Computed values

formula  symmetry  system  experiment  theory  remark  result
SrHg2Si2  Imm2  +2.4% biaxial strain in the (001) plane  -  SevenNet-l3i5 (machine-learned potential)  -  E$_{strained}$ − E$_{unstrained}$ 5.492 meV per atom; average in-plane stress (tensile positive) 1.524 GPa
2H-WSe$_2$  -  uniaxial strain ε = +0.8% along [1-100]  -  GFN1-xTB (tight binding)  -  lowest ω$_{opt}$(Γ) (< 0 if imaginary) 22.87 cm^-1
C36 TiCo$_2$  -  -  TiCo2 (Fd-3m): volume = 12.55 Å³/atom (diffraction)  MACE-MPA-0 (machine-learned potential)  -  mean atomic volume 12 Å³/atom
Cd$_3$ZnSe$_2$Te$_2$  P3m1  uniaxial strain ε = -3% along [0001]  -  SevenNet-0 (machine-learned potential)  -  mean atomic volume 31 Å³/atom
Ca2FeH6  Fm-3m  -  -  hybrid DFT (HSE06)  -  computed band gap E$_g$ 3.9 eV
PbSi$_5$N$_8$  R-3m  -  -  MACE-MPA-0 (machine-learned potential)  -  bulk modulus K 222 GPa
ferroelectric LiTaO$_3$  -  (0001) biaxial strain, ε = -4.5%  -  PET-OMat-S (machine-learned potential)  -  E$_{strained}$ − E$_{unstrained}$ 33.77 meV per atom; average in-plane stress (tensile positive) -11.81 GPa
Al$_2$PAs  P3m1  (0001) biaxial strain, ε = +2%  -  GFN1-xTB (tight binding)  -  lowest ω$_{opt}$(Γ) (< 0 if imaginary) 70.47 cm^-1
CaZnSeTe  R3m  -  -  DFT (PBEsol)  -  lowest ω$_{opt}$(Γ) (< 0 if imaginary) 33.01 cm^-1; ε$_∞$ (isotropic average) 6.235; direction-averaged n(0) 2.497
PbMnTi$_2$O$_6$  P4/mmm  -  -  DFT (PBEsol)  -  computed band gap E$_g$ 1.6 eV
Zr2GeSiO8  Imm2  -  -  DFT (PBE)  -  m$_h$* (harmonic average over directions) 1.819 m₀
anti-CdCl2-type Cs2O  R-3m  -  formation enthalpy = -345.9 kJ/mol, or -1.195 eV/atom (298 K, thermochemical tables)  DFT (PBEsol)  -  formation energy from the elements -1.1 eV/atom
HfZrGeSiO$_8$  I-4  (001) biaxial strain, ε = -0.8%  -  DFT (PBE)  -  electron band mass 1.62 m₀
CoAgSi$_2$  Pmc2$_1$  -  -  DFT (PBEsol)  -  formation energy from the elements -0.2 eV/atom
Au$_5$Ga  R32  (11-20) biaxial strain, ε = -1%  -  MACE-MPA-0 (machine-learned potential)  -  mean atomic volume 18 Å³/atom
Ba$_3$SrNb$_2$O$_9$  P6$_3$/mmc  pressure: 6 GPa  -  LAK  -  electron band mass 1.42 m₀
HgBe$_4$SSe$_4$  Imm2  -  -  DFT (PBEsol)  -  bulk modulus K 75 GPa
Zn$_2$SnSiO$_6$  R3  -  -  DFT (PBE)  -  mean atomic volume 11 Å³/atom
BaSrSi4  P-3m1  -  -  DFT (PBE)  -  average DOS within approximately ±0.2 eV of the Fermi level 0.266 states/eV per atom; Voigt–Reuss–Hill shear modulus 36.00 GPa; Hill-averaged Young's modulus 88.00 GPa; stiffness matrix element C11 119.5 GPa; stiffness matrix element C12 39.28 GPa; stiffness matrix element C13 27.02 GPa
CuGaOSe  R3m  -  -  WC  -  mean atomic volume 16 Å³/atom
Hf3ZrO8  Amm2  -2.4% uniaxial strain along [010]  -  DFT (r2SCAN)  doubtful: it includes the strain energy of another functional's geometry  E$_{strained}$ − E$_{unstrained}$ 6.474 meV per atom
PbCdSeTe  R3m  (0001) biaxial strain, ε = -0.5%  -  DFT (PBE)  -  E$_{strained}$ − E$_{unstrained}$ 0.357 meV per atom; average in-plane stress (tensile positive) -0.344 GPa
W$_3$MoS$_4$Se$_4$  P3m1  uniaxial strain ε = -2.4% along [1-100]  -  PBE+D3(BJ)  -  m$_h$* (harmonic average over directions) 0.890 m₀; E$_{strained}$ − E$_{unstrained}$ 7.588 meV per atom; uniaxial tensile stress (negative in compression) -5.447 GPa
GdCo$_3$B$_2$  P6/mmm  uniaxial strain ε = -1.5% along [0001]  unstrained GdCo3B2 (P6/mmm): volume = 11.15 Å³/atom (diffraction)  DFT (PBEsol)  -  mean atomic volume 11 Å³/atom
Rb$_2$Ca$_2$AsSb  P4mm  (001) biaxial strain, ε = +0.5%  -  HSE06@PBE  -  computed E$_g$^dir 2.143 eV
BaNi2GeAs  Cm  -  -  WC  -  average DOS within approximately ±0.4 eV of the Fermi level 0.602 states/eV per atom
VTa$_2$NbN$_4$  P3m1  pressure: 1.5 GPa  -  DFT (r2SCAN)  -  cell parameter a 3.111 angstrom; unit-cell edge length c 11.75 angstrom; density 9.471 g/cc; average nearest-neighbor distance 1.933 angstrom; minimum first-shell coordination distance d$_{min}$ of Nb 1.980 angstrom; distance from niobium to the furthest atom in its first coordination sphere 2.114 angstrom
wurtzite AlSb  P63mc  +1% biaxial strain in the (11-20) plane, other dimensions held  unstrained AlSb (F-43m): refractive index = 3.18; unstrained AlSb (zincblende, F-43m): electronic permittivity = 10.24 (from refractive index)  DFT (PBE)  doubtful  ε$_∞$ (isotropic average) 12.04; direction-averaged n(0) 3.470
Ba$_2$OTe  R-3m  (11-20) biaxial strain, ε = +0.75%  unstrained Ba2OTe (P4/nmm): volume = 31.49 Å³/atom (200 K, diffraction)  SevenNet-0 (machine-learned potential)  -  mean atomic volume 32 Å³/atom
Pb$_2$LaNbO$_6$  C2/m  -  -  DFT (PBE)  doubtful  m$_h$* (harmonic average over directions) 0.885 m₀
InSb  Pmmn  (100) biaxial strain, ε = -0.5%  -  MACE-MPA-0 (machine-learned potential)  -  E$_{strained}$ − E$_{unstrained}$ 0.202 meV per atom; average in-plane stress (tensile positive) -0.232 GPa
α-quartz SiO$_2$  P3$_2$21  -  band gap = 9.0 eV (quartz, approximate)  DFT (r2SCAN)  -  computed band gap E$_g$ 6.5 eV